| Crystal | Space group | Case | Method | Calculated VBM–CBM gap [eV] | experimental value |
|---|---|---|---|---|---|
| CaPt6B2 | P6/mmm, #191 | - | r2SCAN | 0.00 | - |
| ZrSiSe4 | I41/amd | - | HSE06 | 1.59 | - |
| Pt4NiAl2Ru3 | Amm2, #38 | in the Pt4NiAl2Co3 lattice | HISS | 0.00 | - |
| AgAlS2O8 | C2/m | - | HSE06 | 5.59 | - |
| GaAl2P3 | Cc, #9 | uniaxially strained by +1% along [100] | HSE06 | 2.26 | - |
| Cu2SiSe3 | Cc, #9 | under biaxial strain of +1.5% in the (010) plane | PBEsol | 0.25 | - |
| WC-type molybdenum phosphide | - | under +2.4% shear between [11-20] and [0001] | HSE06 | 0.00 | unstrained MoP (P-6m2): band gap 0 eV (a metal, no gap) |
| Cu3AgNb4O12 | P1, #1 | at 5 GPa | HSE06 | 1.95 | - |
| Nb4GaC2 | R-3m, #166 | uniaxially strained by +2% along [11-20] | PBEsol | 0.00 | - |
| BaAg2SiS3Se | P2_1, #4 | - | HSE06 | 1.86 | - |
| L12 TiIr3 | Pm-3m, #221 | at 8 GPa | HSE06 | 0.00 | - |
| zinc-blende aluminum nitride | - | at 9 GPa | evGW0@r2SCAN | 5.33 | AlN (zincblende, F-43m) at ambient pressure: band gap 5.34 eV |
| Mn2Cl2BrI | R3m, #160 | ε = +1% along [0001], all other strain components zero | rev-vdW-DF2 | 0.56 | - |
| MoCr4Zn | F-43m, #216 | - | HSE06 | 0.00 | - |
| Ta2NbRe4 | C2/m, #12 | - | r2SCAN-L | 0.00 | - |
| Mg2Cd5S5Se2 | R3m | - | PBEsol | 0.00 | - |